According to vdW-DF-C09, the BaFe<sub>2</sub>O<sub>8</sub>P<sub>2</sub> (100) surface (P-1) (film thickness 8.1 Å) has an E<sub>vac</sub> − E<sub>VBM</sub> of 4.6 eV.
At the PBE level, AsBaY (I4/mmm) shows a formation energy from the elements of -0.7 eV per atom.
According to r²SCAN, a (111) surface slab of Sn (~8 Å thick) has an E<sub>vac</sub> − E<sub>F</sub> of 3.8 eV.
According to PBE, Ru5Ni (Pmn21) has an incompressibility of 290 GPa.
At the rev-vdW-DF2 level, the CGe<sub>2</sub>Si<sub>2</sub>Sn (100) surface (Imm2) (film thickness 5.8 Å) shows an E<sub>vac</sub> − E<sub>F</sub> of 5.0 eV.
At the PET-OMat-S (machine-learned potential) level, the AsBiInSb (11-20) surface (R3m) (film thickness 4.1 Å) shows a surface energy of 0.2 J m⁻².
At the PET-OMAD-S (machine-learned potential) level, the Cd<sub>4</sub>S<sub>3</sub>Se<sub>2</sub>Zn (100) surface (Imm2) (film thickness 4.1 Å) shows a surface energy of 0.3 J m⁻².
At the MACE-MPA-0 (machine-learned potential) level, the C<sub>2</sub>MoSi (11-20) surface (R3m) (film thickness 7.8 Å) shows a surface energy of 2.0 J m⁻².
At the LDA level, Cl at the S position (ClS) in heazlewoodite (Ni<sub>3</sub>S<sub>2</sub>) (biaxial ε<sub>∥</sub> = -3% on (0001), 7.14% Cl) shows a density of states N(E) averaged over approximately E<sub>F</sub> ± 0.4 eV of 0.528 states/eV per atom.
At the PBEsol level, Ba<sub>2</sub>O<sub>6</sub>SnTi (P4mm) (remark: doubtful: it includes the strain energy of another functional's geometry) shows an enthalpy of mixing ΔH<sub>mix</sub> from the R3m end members BaTiO<sub>3</sub> and BaSnO<sub>3</sub> of -5.230 meV atom⁻¹.
According to PBEsol, a (010) surface slab of AuCuSn<sub>2</sub> (approximately 11 Å in thickness, {0001}-oriented in the parent hexagonal frame, silicon in place of the outermost tin) has a density of states N(E) averaged over approximately E<sub>F</sub> ± 0.2 eV of 0.477 states/eV per atom.
At the r²SCAN level, the Al<sub>2</sub>GaInP<sub>4</sub> (11-20) surface (R3m) (film thickness 7.9 Å) shows a calculated E<sub>gap</sub> of 1.7 eV.
In the lab, the (110) surface of GaP (F-43m) shows a surface energy of 0.94 J/m² ((110) face, fracture energy, fracture experiments). According to PET-OMat-S+D3(BJ) (machine-learned potential), the zinc blende GaP (110) surface (film thickness 9.7 Å) has a surface energy of 1.0 J m⁻².
As measured, TiO2 (P42/mnm) has an ionisation energy of 7.36 eV (single crystal, (001) face, photoelectron spectroscopy). At the LDA level, the (001) surface plane of O<sub>2</sub>Ti(B) (film thickness 6.3 Å) shows an E<sub>vac</sub> − E<sub>VBM</sub> of 7.2 eV.
According to PBE, a sheet of WMoS2Se2 (remark: doubtful) has an E<sub>vac</sub> − E<sub>VBM</sub> of 5.9 eV.
At the LDA level, Zn at the Al position (ZnAl) (next to 1 As and 3 P) in Al<sub>2</sub>AsP (Cm) (biaxially strained by -3.6% in the (11-20) plane ({110} in cubic notation), substituted fraction 1/18) (remark: doubtful: it includes the strain energy of another functional's geometry) shows a substitution energy of 1.4 eV.